DFT results

Within PBE, PtNiSi₂ in No. 26 is found to have a density of electronic states g(E) within roughly 0.2 eV on either side of the Fermi level of 0.247 states/eV per atom. Hg substituting for Al in ScIn2AlN4 in P-42m (1 in 4) was studied in r2SCAN, where its ΔE_sub equals 6.41 eV. Within rev-vdW-DF2, a substitutional Sb impurity at the Se site (SbSe) in WMoSeTe₃ in No. 156 (1 of 4 replaced) is found to have a length of lattice vector a of 3.502 Å, a c-axis lattice parameter of 13.66 Å, an average of the 3 shortest interatomic distances from the doping site of 2.742 Å and a change in average atomic volume of 0.406 %. Within PBEsol, SnGeSb₂Se₂Te₃ in No. 8 is found to have a mass per unit volume of 6.139 g/cm³, an average nearest-neighbor distance of 2.811 Å, a length of lattice vector a of 13.34 Å, a lattice constant b of 5.909 Å, a c-axis lattice parameter of 9.264 Å and a lattice angle β of the conventional cell of 133.7 degrees. P substituting for O in a sheet of WO2 (4.17% P) was studied in HSE06, where its computed largest spacing between adjacent energy levels near the Fermi level equals 1.503 eV and its computed gap between the highest occupied and lowest unoccupied levels equals 0.000 eV. rock-salt ScN in No. 225 was studied in revPBE, where its density of electronic states g(E) within roughly 0.2 eV on either side of the Fermi level equals 0.021 states/eV per atom. Within PBE+D3, a neutral N vacancy in γ-Ge3N4 in Fd-3m (28-atom cell, Ge-rich) (remark: doubtful: it includes the strain energy of another functional's geometry) is found to have a formation energy of 2.28 eV. Within r2SCAN+rVV10, rock-salt ZrN is found to have an atomic volume of 12.0 Å³ per atom. In the lab, it shows a volume of 11.99 Å³/atom (diffraction). a Ni₃In₂Bi₂(110) slab in No. 12 (7.9 Å thick film) was studied in r2SCAN, where its work function Φ equals 4.24 eV. ZrSn₃S₈ in No. 10 was studied in MACE-MPA-0+D3(BJ) (machine-learned potential), where its isotropic shear modulus μ (Hill approximation) equals 25.34 GPa and its polycrystalline Young's modulus (Hill) equals 64.12 GPa. Within WC, thenardite (Na₂SO₄) (remark: doubtful: it includes the strain energy of another functional's geometry) is found to have a ΔHf of -1.83 eV/atom. Experiment gives it a formation enthalpy of -1387 kJ/mol, or -2.054 eV/atom (thenardite). Within PBEsol, a FeB-type HfSi(010) slab in No. 62 (7.5 Å thick film) is found to have a density of electronic states g(E) within roughly 0.2 eV on either side of the Fermi level of 0.491 states/eV per atom. Within r2SCAN+D3(BJ), a substitutional Ba impurity at the Y site (BaY) in y-Y₂Si₂O₇ (1 of 8 replaced) is found to have a total spin magnetic moment of the cell of 1 Bohr magnetons and a largest local spin magnetic moment μ_spin of 0.341 Bohr magnetons. a corundum V₂O₃(0001) slab (4.7 Å thick film) was studied in PBEsol (remark: doubtful), where its largest local spin magnetic moment μ_spin equals 1.339 Bohr magnetons. Within PBE, a GaTaO₄(010) slab in No. 26 (15.0 Å thick film) is found to have an electron affinity (EA) of 4.67 eV. A two-dimensional crystal of FePS₃ in No. 12 (1-layer-thick film) was studied in LDA (remark: doubtful: the k-mesh, or the interpolation on it, may be too coarse), where its net magnetization equals 0.75 μB/atom. Within PBE, a (10-10) film of WMoGe2 (about 8 Å thick, with P for the outermost Ge) is found to have a work function Φ of 4.55 eV. Within r2SCAN, a neutral O interstitial in tetragonal LaC2 in I4/mmm (24-atom cell) is found to have a maximum host-atom displacement of 0.328 Å. Ga₂AlBP₄ in No. 6 was studied in revPBE (remark: doubtful: it includes the strain energy of another functional's geometry), where its energy relative to the composition-weighted average of GaBP₂ and GaAlP₂ in their Pmc21 forms equals 63.74 meV atom⁻¹. Within WC, Ti₄CN₃ in No. 123 is found to have a computed electronic band gap of 0.00 eV. Within PBE, a Mg₃Au(0001) slab in No. 165 (8.6 Å thick film) is found to have a work function Φ of 3.32 eV. A neutral S-on-Sb antisite defect (SSb) (3-fold site) in Sb₂S₃ in No. 12 (30-atom supercell, Sb-rich conditions) was studied in PBE+D3 (remark: doubtful: it includes the strain energy of another functional's geometry), where its formation energy equals 1.80 eV. A neutral As-on-Sb antisite defect (AsSb) (site 1 of 2) in Ga₂AsSb in No. 160 (32-atom simulation cell) was studied in PBEsol, where its average outward relaxation of the first-neighbor shell around the defect equals -0.118 Å and its maximum host-atom displacement equals 0.121 Å. Within PBE, a L12 PtFe₃(111) slab (8.6 Å thick film) is found to have a spin polarization near EF of -76.83 % and a largest local spin magnetic moment μ_spin of 2.853 Bohr magnetons. Within LDA, an AgGaSbCl(112̄0) slab in No. 160 (6.5 Å thick film) is found to have a surface energy γ of 0.38 J m⁻². Within PBE, a Ca₂SrPBi(110) slab in No. 123 (9.2 Å thick film) is found to have a surface energy γ of 0.39 J m⁻². a Ru₂Rh(001) slab in No. 12 (6.1 Å thick film) was studied in r2SCAN, where its work function Φ equals 4.85 eV. The (110) surface of gamma-CuI in F-43m (14.8 Å film) was studied in PBEsol, where its valence band maximum below the vacuum level equals 4.62 eV. In the lab, CuI (F-43m) shows an ionisation energy of 5.2 eV. PtPd₂Hg in No. 12 was studied in MACE-MPA-0 (machine-learned potential), where its lowest zone-centre optic mode frequency (negative when imaginary) equals 74.00 cm-1. Within PBEsol, a two-dimensional crystal of Bi₃SbSe₂Te₄ is found to have a computed largest spacing between adjacent energy levels near the Fermi level of 0.866 eV and a computed gap between the highest occupied and lowest unoccupied levels of 0.866 eV. Within PBE, Sc₃AlN₄ in No. 166 is found to have a computed Eg (direct) of 1.509 eV. Within r2SCAN, a CdSn₂O₃(100) slab in No. 12 (13.7 Å thick film) is found to have an electron affinity (EA) of 2.78 eV.